First-principles data

1. B2Ta, (11-20)-oriented slab, about 9 Å thick, with manganese in place of the outermost tantalum: PW91 net magnetic moment μ 0.27 μB per atom
2. BiO6RuScTi (R3): GGA-PBEsol formation energy from the elements -2.16 eV atom⁻¹
3. CoFe (P4/mmm), neutral vacancy on the iron sublattice, biaxially strained by -3.6% in the (001) plane, supercell of 32 atoms, cobalt-rich: PET-OMat-S (machine-learned potential) formation enthalpy 1.58 eV
4. Janus PtSSe (P3m1), neutral S interstitial, 27-atom cell, from the pure elements: GGA-PBE (remark: doubtful: it includes the strain energy of another functional's geometry) formation enthalpy 3.43 eV
5. Cl6CsKSn (F-43m): PBE+D3 (remark: doubtful: it includes the strain energy of another functional's geometry) formation energy from the elements -1.67 eV atom⁻¹
6. (110)-oriented B1 AlN surface, film thickness 4.3 Å: GGA-PBEsol ionization potential 4.41 eV [expt.: AlN (P63mc): ionisation energy 9.5 eV (air-exposed epitaxial film, unchanged after sputter and anneal, synchrotron ARUPS)]
7. (100)-oriented O4TiW surface (I-4m2), film thickness 5.9 Å: r²SCAN (remark: doubtful: it includes the strain energy of another functional's geometry) surface energy γ 1.43 J m-2
8. alpha-quartz GeO2 (P3221): GGA-PBE formation energy from the elements -1.56 eV atom⁻¹ [expt.: formation enthalpy -550 kJ/mol (298 K, thermochemical tables)]
9. cubic NSc: r²SCAN cell volume per atom 11.4 Å^3/atom [expt.: volume 11.39 Å³/atom (diffraction)]
10. ordered Sn0.5Ge0.5Se (Pmn21), substitutional bromine impurity at the selenium site (next to 3 Ge), sublattice concentration 1/16: rVV10 cell length a 4.091 Å, lattice parameter b 11.56 Å, length of lattice vector c 4.563 Å, mean dopant–neighbour distance over the 3 closest atoms 2.992 Å, relative variation of the volume per atom 0.087 %
11. Si6CSn3Ge2 (Cm): GFN1-xTB (tight binding) cell volume per atom 19.6 Å^3/atom
12. (11-20)-oriented CuInSSe surface (P3m1), film thickness 8.0 Å: PET-OMAD-S (machine-learned potential) surface energy γ 0.29 J m-2
13. As4BGa3 (P-43m), neutral hydrogen interstitial, supercell of 32 atoms: GGA-PBE net μ_spin per cell 1 Bohr magnetons, highest spin magnetic moment among all atomic sites 0.225 Bohr magnetons
14. Pd (Fm-3m), (110) surface, 21.9 Å film: MEAM (force field) surface energy γ 1.73 J m-2 [expt.: Pd (fcc, Fm-3m): mean surface energy 2.1 J/m²]
15. SnMoSe2S2 (Pm): LDA (VWN) density of states within about 0.4 eV of the Fermi energy 0.333 states/eV per atom
16. CoPdGe2 (P21), (100) surface, 4.8 Å film: GGA-PBEsol calculated bandgap energy 0.00 eV